Task: estimate the DFT (PBEsol) result for In2Cu2Sn [#15].
Answer: density of states within about 0.2 eV of the Fermi level 0.340 states/eV per atom, shear modulus (Hill average) 28.29 GPa, Young's modulus (Hill average) 75.49 GPa, Poisson's ratio (Hill average) 0.334, longitudinal speed of sound in a polycrystal 3.764 km/s and transverse speed of sound in a polycrystal 1.877 km/s

Q: What does DFT (PBEsol) give for rock-salt NdN?
A: The density of states within about 0.2 eV of the Fermi level is 3.444 states/eV per atom, the mean Fermi velocity is 0.453 10⁵ m/s, the spin polarisation near the Fermi level is 97.47 % and the largest spin moment on one atom is 2.831 μB.
When it is measured, the ordered moment is 2.69 μB (for Nd, by neutron diffraction, on a powder).

Q: What does BLYP give for the MgSc2Ir (1 1 0) surface [#225] (11.7 Å film)?
A: The density of states within about 0.2 eV of the Fermi level is 0.944 states/eV per atom.

Task: estimate the DFT (r2SCAN) result for the (001) surface of Co8Cu [I4/mmm] (7.0 Å film).
Answer: density of states within about 0.2 eV of the Fermi level 0.750 states/eV per atom, spin polarisation near the Fermi level -64.19 % and largest spin moment on one atom 2.045 μB

Q: What does hybrid DFT (HSE06) give for Ge6SiC [#8]?
A: The density of states within about 0.2 eV of the Fermi level is 0.036 states/eV per atom.

Q: What does DFT (PBEsol) give for the Pd8Ga2Ge (0 0 1) surface [#71] (11.4 Å film)?
A: The density of states within about 0.2 eV of the Fermi level is 0.469 states/eV per atom.

Task: estimate the BEEF-vdW result for the Au7Ag5 (0 1 0) surface [#12] (13.0 Å film).
Answer: density of states within about 0.2 eV of the Fermi level 0.277 states/eV per atom

Q: What does AM05 give for the AgCu5 (1 1 0) surface [#38] (6.7 Å film)?
A: The density of states within about 0.2 eV of the Fermi level is 0.306 states/eV per atom.

Task: estimate the MS0 result for Ni2Cu2Al3 [#160].
Answer: density of states within about 0.2 eV of the Fermi level 0.510 states/eV per atom

Task: estimate the v2-sregTM result for the (10-10) surface of TaMoSi [P-62m] (17.9 Å film).
Answer: density of states within about 0.2 eV of the Fermi level 0.472 states/eV per atom

Task: estimate the DFT (r2SCAN) result for the Ta4CoP (1 0 1) surface [#124] (5.7 Å film).
Answer: density of states within about 0.2 eV of the Fermi level 0.794 states/eV per atom

Q: What does DFT (PBEsol) give for Y2GaSi2 [Immm]?
A: The density of states within about 0.2 eV of the Fermi level is 0.480 states/eV per atom, the shear modulus (Hill average) is 56.25 GPa, the Young's modulus (Hill average) is 139.6 GPa, the Poisson's ratio (Hill average) is 0.241, the longitudinal speed of sound in a polycrystal is 5.691 km/s and the transverse speed of sound in a polycrystal is 3.325 km/s.

Q: What does hybrid DFT (HSE06) give for the Co4PtNi8 (0 0 1) surface [#12] (10.2 Å film)?
A: The density of states within about 0.2 eV of the Fermi level is 0.201 states/eV per atom, the spin polarisation near the Fermi level is 8.45 % and the largest spin moment on one atom is 2.315 μB.

Q: What does DFT (r2SCAN) give for the Mg3La3IrPd2 (10-10) surface [#189] (13.0 Å film)?
A: The density of states within about 0.2 eV of the Fermi level is 0.726 states/eV per atom.

Task: estimate the DFT (PBEsol) result for the CaNi4Sb2 (0 0 1) surface [#136] (9.8 Å film).
Answer: density of states within about 0.2 eV of the Fermi level 0.972 states/eV per atom

Task: estimate the DFT (r2SCAN) result for the Sc5ZrP6 (0 1 0) surface [#12] (5.6 Å film).
Answer: density of states within about 0.2 eV of the Fermi level 0.460 states/eV per atom

Q: What does r²SCAN+SOC give for the MgHf2Ir3 (1 0 1) surface [#123] (9.0 Å film)?
A: The density of states within about 0.2 eV of the Fermi level is 0.436 states/eV per atom.

Task: estimate the HISS result for the ScAu2Zn (1 1 0) surface [#225] (9.2 Å film) (remark: doubtful).
Answer: density of states within about 0.2 eV of the Fermi level 0.413 states/eV per atom

Task: estimate the r²SCAN+SOC result for the SrAg3Ga (1 0 0) surface [#107] (9.4 Å film) (remark: doubtful).
Answer: density of states within about 0.2 eV of the Fermi level 0.362 states/eV per atom

Task: estimate the hybrid DFT (HSE06) result for the η-AuSn4 (1 0 0) surface [#68] (13.1 Å film) (remark: doubtful: the k-mesh, or the interpolation on it, may be too coarse).
Answer: density of states within about 0.2 eV of the Fermi level 0.446 states/eV per atom

Task: estimate the DFT (r2SCAN) result for ordered SnSi1.5Ge0.5C2 [#44].
Answer: density of states within about 0.2 eV of the Fermi level 0.213 states/eV per atom

Q: What does BEEF-vdW give for the W2Mo8Cr (1 0 0) surface [#12] (7.6 Å film)?
A: The density of states within about 0.2 eV of the Fermi level is 1.000 states/eV per atom.

Q: What does DFT (r2SCAN) give for the Sr3ZnIn (0 0 1) surface [#63] (8.5 Å film)?
A: The density of states within about 0.2 eV of the Fermi level is 0.735 states/eV per atom.

Q: What does OFR2 give for the (101) surface of LaNi4Si2 [I4/mcm] (12.8 Å film)?
A: The density of states within about 0.2 eV of the Fermi level is 0.666 states/eV per atom.